Simulation summary

## monoclinic Ba3Cd2Sb4 [C2/m, no. 12]
PBE results
volume: 36.1 Å³/atom
experiment: volume 34.31 Å³/atom (120 K, diffraction)

## (010) orthorhombic ordered Si0.5Ge0.5 surface [Amm2, no. 38], 5.9 Å thick hydrogen-passivated film
LDA results
theoretical smallest direct gap: 1.315 eV

## trigonal HfRuP [P31m, no. 157], neutral vacant P site (next to 6 Hf and 3 Ru), periodic cell with 27 atoms
PBEsol results
density of states within about 0.4 eV of the Fermi level: 0.486 states/eV per atom

## cobalt monosilicide, (110) thin film, thickness of about 10 Å, with substitution of the outermost Co by Pd
LDA results
density of states within about 0.2 eV of the Fermi level: 0.646 states/eV per atom

## MgCdZnO3 [P21/m]
SevenNet-l3i5+D3(BJ) (machine-learned potential) results
lowest optical phonon at the zone centre (negative if imaginary): 93.97 cm⁻¹

## orthorhombic lanthanum orthoantimonate [Cmc2_1, no. 36]
PBEsol results
density: 6.628 g/cm³
mean distance to the nearest neighbour: 2.039 Å
lattice constant a: 3.970 Å
lattice constant b: 14.67 Å
lattice constant c: 5.585 Å
mean distance from Sb to its 6 nearest neighbours: 1.990 Å

## rhombohedral InBNSb [R3m, no. 160], S atom occupying a N lattice site, on 1 of 7 sublattice sites
r²SCAN results
substitution energy: 0.06 eV

## chalcopyrite MgSiAs2 [I-42d], neutral Mg vacancy, 32-atom cell, from the pure elements
LAK results
remark: doubtful: it includes the strain energy of another functional's geometry
defect formation energy: 3.40 eV

## (11-20) rhombohedral SnGeSeTe surface [R3m, no. 160], film thickness 4.2 Å
PBE results
surface energy: 0.16 J/m2

## (001) monoclinic Ga2Al2SiO8 surface [C2/m, no. 12], film thickness 7.4 Å
LDA results
ionization energy: 7.01 eV

## monoclinic HfZr4C2N3 [Cm, no. 8], B atom occupying a C lattice site (next to 2 Hf and 4 Zr), on 1 of 6 sublattice sites
r²SCAN results
substitution energy: 1.01 eV

## orthorhombic aluminum chloride oxide [Pmmn, no. 59]
HSE06@PBE results
theoretical band gap: 7.44 eV

## trigonal ordered Ta0.75Nb0.25S2 [P-3m1, no. 164]
optB88-vdW results
density of states within about 0.4 eV of the Fermi level: 0.490 states/eV per atom

## trigonal Sn2GeSeTe2 [P3m1, no. 156]
HSE06@PBE results
theoretical smallest direct gap: 0.545 eV

## Au3In [Pmmn], (100) surface, 9.4 Å film
PBEsol+D3(BJ) results
density of states within about 0.2 eV of the Fermi level: 0.371 states/eV per atom

## monoclinic Cd4ZnSeS4 [Cm, no. 8]
HSE06@PBE results
theoretical band gap: 1.94 eV

## TiO2 [P6222], (10-11) surface, 7.8 Å film
PBEsol results
ionization energy: 7.92 eV
experiment: TiO2 (anatase, I41/amd): ionisation energy 7.3 eV (valence band maximum relative to vacuum)

## hexagonal Cs6ZnSe4 [P6_3mc, no. 186]
rSCAN results
remark: doubtful: it includes the strain energy of another functional's geometry
energy of formation: -1.21 eV/atom

## monoclinic W3S4Se2 [Cm, no. 8]
rev-vdW-DF2 results
volume: 18.9 Å³/atom

## hexagonal Mg5Cd [P-62m, no. 189]
PBE results
density of states within about 0.4 eV of the Fermi level: 0.343 states/eV per atom

## orthorhombic Tl2Ga2SeTe3 [Cmcm, no. 63]
PBE0@PBE results
theoretical band gap: 1.63 eV

## wurtzite zinc monoselenide [P6_3mc, no. 186], Fe atom occupying a Zn lattice site, 5.56% Fe-doped, under +2% (0001) epitaxial strain
PBE results
theoretical widest gap near the Fermi level: 0.686 eV
theoretical gap between filled and empty levels: 0.000 eV
experiment: undoped ZnSe (wurtzite, P63mc): band gap 2.8 eV (300 K, direct)

## (110) zircon gadolinium orthovanadate surface, film thickness 7.7 Å
CHGNet 0.3.0 (machine-learned potential) results
surface energy: 0.56 J/m2

## monoclinic WTeS [C2/m, no. 12]
vdW-DF2 results
volume: 25.3 Å³/atom